Simulation summary

DFT (PBEsol) predicts that zinc-blende SiGe (F-43m) (at 0.5 GPa) has a theoretical lowest direct band-gap energy E_dir of 1.639 eV.

AM05 predicts that cubic zinc sulfide (P = 3 GPa) has a theoretical lowest direct band-gap energy E_dir of 2.319 eV. As measured, ZnS (sphalerite, F-43m) at ambient pressure has a band gap of 3.54 eV (298 K).

GW (G0W0 from PBEsol) predicts that LiMgN (F-43m) has a theoretical lowest direct band-gap energy E_dir of 3.751 eV. As measured, LiMgN (alloy, Fm-3m) has a band gap of 3.2 eV (photoacoustic spectroscopy).

GW (G0W0 from PBE) gives ordered AlP0.5As0.5 (#156) a theoretical lowest direct band-gap energy E_dir of 2.672 eV.

DFT (r2SCAN) predicts that HfSiC2 (#160) ((0001) biaxial strain, ε = -2.4%) has a theoretical lowest direct band-gap energy E_dir of 1.490 eV.

HSE06@PBE gives CaMg2N2 (calcium magnesium nitride) (#164) a theoretical lowest direct band-gap energy E_dir of 3.270 eV. When CaMg2N2 (P-3m1) is measured, the band gap is 3.2 eV (trigonal P-3m1, powder, 300 K, diffuse reflectance).

PBEsol+D3(BJ) predicts that InAl2PAs2 (#156) (-1.5% uniaxial strain parallel to [1-100]) has a theoretical lowest direct band-gap energy E_dir of 0.836 eV.

DFT (r2SCAN) gives Al2AsSb (P-4m2) a theoretical lowest direct band-gap energy E_dir of 1.052 eV.

DFT (r2SCAN) predicts that rutile germanium dioxide ((001) biaxial strain, ε = +0.75%) has a theoretical lowest direct band-gap energy E_dir of 2.195 eV. Experimentally, unstrained GeO2 (rutile, P42/mnm) has an optical gap of 5.35 eV (direct-allowed transition).

DFT (PBE) predicts that rhombohedral barium titanate (-1.5% uniaxial strain parallel to [0001]) has a theoretical lowest direct band-gap energy E_dir of 2.443 eV. In experiments on unstrained BaTiO3 (tetragonal, P4mm), the smallest direct gap is 3.05 eV (single crystal, 298 K, from k^2 extrapolation, optical absorption edge).

GW (G0W0 from PBEsol) predicts that MgO (Fm-3m) has a theoretical lowest direct band-gap energy E_dir of 7.179 eV. Measurements on MgO (Fm-3m) find a band gap of 7.77 eV.

DFT (PBE) gives YNbO4 (yttrium niobate) (#15) (at the lattice parameters of LaNbO4) a theoretical lowest direct band-gap energy E_dir of 3.566 eV. Experiment gives unstrained YNbO4 (C2/c) a band gap of 4.4 eV (transmittance).

RPBE predicts that BN (F-43m) has a theoretical lowest direct band-gap energy E_dir of 8.795 eV. In the lab, BN (hexagonal (h-BN), P63/mmc) shows a smallest direct gap of 6.45 eV (film, doped, 300 K, photocurrent excitation spectroscopy).

DFT (PBE) gives GaAs (gallium arsenide) (P = 1.5 GPa) a theoretical lowest direct band-gap energy E_dir of 0.228 eV. Measurements on GaAs (sphalerite, F-43m) at ambient pressure find a band gap of 1.42 eV (298 K).

optB88-vdW gives AlBN2 (#160) a theoretical lowest direct band-gap energy E_dir of 4.239 eV.

DFT (PBE) gives ordered In0.5Al0.5N (#156) a theoretical lowest direct band-gap energy E_dir of 0.963 eV. Experimentally, In0.5Al0.5N (alloy, wurtzite, P63mc) has an optical gap of 2.56 eV (film, sputtered on sapphire, degenerate n-type 10^20-10^21 cm-3, Burstein-Moss shifted).